Simulation summary

According to HSE06, orthorhombic O7 Sb1 Y3 (Cmcm) has a volume of 13.1 Å³/atom. At the HSEsol level, orthorhombic As1 O5 Sb1 (P2_12_12_1) shows a volume of 14.0 Å³/atom. Experiment gives it a volume of 14.04 Å³/atom (diffraction). At the r2SCAN level, high-temperature La2WO6 shows a volume of 15.1 Å³/atom. Measurements on it find a volume of 15.04 Å³/atom (298 K, diffraction). According to r2SCAN+rVV10, orthorhombic As1 Ge1 Rh2 (Pmc2_1) has a volume of 15.2 Å³/atom. At the r2SCAN level, cubic Cd1 Cu4 Hf1 (F-43m) shows a volume of 14.1 Å³/atom. According to HSE06, monoclinic Lu1 Mo1 O4 (C2/c) has a volume of 11.7 Å³/atom. According to r2SCAN, RbMg(CO3)F (P-62m) has a volume of 13.2 Å³/atom. As measured, RbMg(CO3)F (P-62m) has a volume of 13.21 Å³/atom (293 K, diffraction). According to HSE06, rhombohedral ordered Hg0.5Zn0.5O (R-3m) has a volume of 13.7 Å³/atom.